Simulation summary

Within PBEsol, Mg₅BeNiO₈ [Immm] (remark: doubtful) is found to have a hole mass (harmonic mean over directions) of 3.248 m_e.

Within PBEsol, MnGaAl₃ [Imma] (+1.5% (001) biaxial strain) is found to have a volume of 15.5 Å³/atom.

When ScOBr (Pmmn) is measured, the volume is 20.36 Å³/atom (293 K, diffraction). Within PET-MAD-S 1.6+D3(BJ) (machine-learned potential), ScOBr [C2/m] is found to have a volume of 19.5 Å³/atom.

Ga3Al5P7As [R3m] (-0.75% biaxial strain in the (0001) plane) was studied in HSE06, where its volume equals 20.4 Å³/atom.

Within PBEsol+DMFT, Ti₁₃Fe₃ [Amm2] (remark: doubtful: the cells may differ in a second way, such as a distortion that only some of them made, so their differences needn't come from the stated change) is found to have a largest lasting moment of a d shell in the paramagnet of 0.272 μB and a mass enhancement of the quasiparticles of 1.225.

Al₈GaSi [P1] was studied in PET-OMAD-S (machine-learned potential) (remark: doubtful), where its lowest optical phonon at the zone centre (negative if imaginary) equals 104.2 cm⁻¹.

K₂ZrCl₄Br₂ [I4/m] was studied in HSE06, where its bulk modulus equals 8 GPa.

La₂Mn₂O₅ [Pbam] (+1.5% shear, axes [001] and [010]) was studied in HSE06, where its magnetic moment equals 0.89 μB/atom.

Eu₃SnZnTe₅ [R3m] (at 2 gigapascals) was studied in PBEsol, where its volume equals 29.2 Å³/atom.

Within PBEsol, Ti₂Ru₂In [P4/mbm] (fixed Ti₂Ni₂In cell) is found to have a density of states within about 0.2 eV of the Fermi level of 0.946 states/eV per atom.

TaMn₂Ga [P4/mmm] was studied in r2SCAN, where its calculated band gap equals 0.00 eV.

Within PET-OMat-S (machine-learned potential), Pt₂Sn [P6₃/mmc] is found to have a formation energy of -0.32 eV/atom.

Within r2SCAN+rVV10, Sc₆O [P3̄1m] (remark: doubtful: it includes the strain energy of another functional's geometry) is found to have a formation energy of -0.93 eV/atom.

MgY2Se4 [C2] was studied in LMBJ, where its calculated band gap equals 3.07 eV.

Within LDA, SrSn₂Se₃ [Immm] is found to have a hole mass (harmonic mean over directions) of 0.147 m_e.

Within HSEsol, Y₂CoWO₆ [R3̄] is found to have a magnetic moment of 0.30 μB/atom.